First-principles data

Crystal & Symmetry & System & Functional & Mean atomic volume [Å³ per atom] & measured \\
\hline
monoclinic Cd$_{3}$ZnS$_{2}$Se$_{2}$ & Cm, monoclinic & - & r2SCAN & 25.6 & - \\
Sc5Ga2N7 & C2/m & - & PBE & 11.1 & - \\
tetragonal Be-V compound Be$_{12}$V & I4/mmm, tetragonal & - & PBE & 8.4 & - \\
delta2-molybdenum mononitride & - & +2% (0001) biaxial strain & PBE & 10.5 & unstrained MoN (P63mc): volume 10.01 Å³/atom (diffraction) \\
hexagonal SiGe & P$\bar{6}$m2, hexagonal & +2.4% (10$\bar{1}$0) biaxial strain & PBE & 22.9 & - \\
AlBAs2 & Pmm2 & - & rev-vdW-DF2 & 21.7 & - \\
Fe4PtNi3 & Cmmm & +1% uniaxial strain along [010] & EAM (force field) & 11.5 & - \\
2H-silicon carbide & - & - & r2SCAN & 10.4 & volume 10.34 Å³/atom (diffraction) \\
tetragonal yttrium indium fluoride YInF$_{6}$ & P4/mmm, tetragonal & - & LDA & 18.5 & - \\
orthorhombic GeSiCSn & Pmn2$_{1}$, orthorhombic & ε_[001] = -1%, uniaxial & LDA & 17.5 & - \\
hexagonal GdCu$_{5}$ & - & - & MACE-MPA-0 (machine-learned potential) & 15.4 & volume 14.96 Å³/atom (diffraction) \\
hexagonal Ti$_{3}$Pt$_{3}$GeSi$_{2}$ & P$\bar{6}$2m, hexagonal & - & PET-OMat-S (machine-learned potential) & 15.4 & - \\
monoclinic europium iron aluminum fluoride Eu$_{2}$FeAlF$_{9}$ & P2$_{1}$, monoclinic & - & PBE+U & 14.2 & - \\
hexagonal Pt$_{4}$Ge$_{3}$Si$_{3}$ & P$\bar{6}$m2, hexagonal & - & PBE & 17.3 & - \\
MgZnO2 & P3m1 & - & SevenNet-0 (machine-learned potential) & 12.3 & - \\
orthorhombic lead tin titanium sulfide Pb$_{2}$SnTiS$_{6}$ & Amm2, orthorhombic & at p = 1 GPa & PBEsol & 25.8 & - \\